Calculated properties

MACE-MPA-0 (machine-learned potential) predicts that the cadmium titanium oxide CdTiO$_{3}$ (#161) has a volume of 11.8 Å³/atom. In the lab, CdTiO3 (Pna21) shows a volume of 11.03 Å³/atom (diffraction).
DFT-PBEsol predicts that Ba2CaWS6 (I4/m) (-2% biaxial strain in the (001) plane) has a volume of 23.6 Å³/atom.
DFT-PBE gives the scandium aluminum nitride ScAlN$_{2}$ (#166) (under biaxial strain of -1% in the (0001) plane) a volume of 9.9 Å³/atom.
r2SCAN+rVV10 gives Sn$_{3}$C$_{2}$Ge (#156) (at p = 6 GPa) a volume of 18.4 Å³/atom.
PET-OMat-S (machine-learned potential) predicts that the manganese zinc oxide MnZn$_{5}$O$_{6}$ (#156) (uniaxially strained by -1.5% along [11$\bar{2}$0]) has a volume of 12.6 Å³/atom.
PBE+D3(BJ) predicts that WSSe (P-3m1) (+1% biaxial strain in the (0001) plane) has a volume of 18.9 Å³/atom.
PET-OMat-S (machine-learned potential) predicts that SbFeNi$_{2}$O$_{6}$ (#146) (under biaxial strain of +2% in the (0001) plane) has a volume of 11.2 Å³/atom.
DFT-PBEsol predicts that TiSn$_{3}$S$_{6}$Se$_{2}$ (#8) has a volume of 23.1 Å³/atom.
PW91 gives rock-salt VN a volume of 8.8 Å³/atom. In experiments on it, the volume is 8.77 Å³/atom (diffraction).
r2SCAN+rVV10 gives Sn2GeSi (P-4m2) (-1.5% biaxial strain in the (001) plane) a volume of 27.3 Å³/atom.
rigid-ion Morse (force field) predicts that SnSiO$_{4}$ (#65) (under biaxial strain of -1.5% in the (001) plane) has a volume of 9.9 Å³/atom.
DFT (LDA) gives PbClBr (#129) a volume of 28.6 Å³/atom.
PBE+D3 gives 2H-ZnS a volume of 19.5 Å³/atom. Experimentally, it has a volume of 19.81 Å³/atom (diffraction).
MACE-MPA-0 (machine-learned potential) gives the vanadium iron nitride VFeN$_{2}$ (#115) (uniaxially strained by -3% along [100]) a volume of 9.7 Å³/atom.
PET-OMAD-S (machine-learned potential) predicts that the hafnium titanium nitride Hf$_{3}$Ti$_{2}$N$_{5}$ (#12) (under biaxial strain of -0.75% in the (100) plane) has a volume of 10.5 Å³/atom.
MEAM (force field) gives L1₁-ordered PtCu (under biaxial strain of -1% in the (0001) plane) (remark: doubtful: it relaxed to a cell whose proportions differ from the given one's by over 8%) a volume of 13.7 Å³/atom.
DFT-r2SCAN predicts that alpha-NaOH (under biaxial strain of +1.5% in the (001) plane) has a volume of 10.6 Å³/atom. Measurements on unstrained NaOH (P21/m) find a volume of 10.98 Å³/atom (diffraction).
DFT-PBE predicts that the tantalum hafnium nitride Ta$_{2}$HfN$_{3}$ (#187) has a volume of 11.3 Å³/atom.
rigid-ion Morse (force field) predicts that ZrSnSi2O8 (Immm) (-3% biaxial strain in the (001) plane) has a volume of 9.8 Å³/atom.
PET-OMat-S (machine-learned potential) gives the hafnium zirconium niobium oxide HfZr$_{2}$NbO$_{8}$ (#166) (at p = 5 GPa) a volume of 10.8 Å³/atom.
optB88-vdW predicts that NbMoSe$_{3}$Te (#156) has a volume of 23.6 Å³/atom.
DFT-PBEsol gives OsPAs (#31) (at p = 4 GPa) a volume of 15.4 Å³/atom.
EAM (force field) gives the W-Mo compound WMo (#40) (under biaxial strain of +1.2% in the (010) plane) a volume of 16.8 Å³/atom.
DFT-PBE gives CuH2 (P42/mnm) a volume of 8.7 Å³/atom.
DFT-r2SCAN predicts that Cd6Se5Te (Cm) has a volume of 29.9 Å³/atom.
revTPSS predicts that SnSi$_{3}$O$_{8}$ (#12) has a volume of 8.9 Å³/atom.
DFT-PBE gives Pt$_{4}$Si$_{3}$Ge (#6) (under biaxial strain of -3% in the (001) plane) a volume of 15.3 Å³/atom.
PET-OMat-S (machine-learned potential) gives cubic Rb$_{2}$KInF$_{6}$ a volume of 20.1 Å³/atom. As measured, it has a volume of 18.78 Å³/atom (298 K, diffraction).
PET-MAD-S 1.6 (machine-learned potential) predicts that the zirconium tungsten telluride ZrWTe$_{8}$ (#89) has a volume of 30.8 Å³/atom.
SevenNet-0 (machine-learned potential) predicts that Zr2VRu3Si3 (Amm2) (-1% biaxial strain in the (001) plane) has a volume of 15.2 Å³/atom.
GFN1-xTB (tight binding) gives RuO2 (Pa-3) a volume of 9.7 Å³/atom. When RuO2 (P42/mnm) is measured, the volume is 10.46 Å³/atom (diffraction).
rigid-ion Morse (force field) gives the strontium zirconium tin oxide Sr$_{2}$ZrSnO$_{6}$ (#123) a volume of 13.9 Å³/atom.